How well do first-principles methods describe C40H42 (P-1)?

Volume. Calculations give 8.834 Å³/atom with rVV10. Measurements give 9.24 Å³/atom (100 K, diffraction) and 9.01 Å³/atom (100 K, diffraction).